Benchmark for C14H18N2S6 (P-1)

Volume. Measurements give 10.94 Å³/atom (100 K, diffraction). Calculations give 10.54 Å³/atom with r2SCAN+rVV10.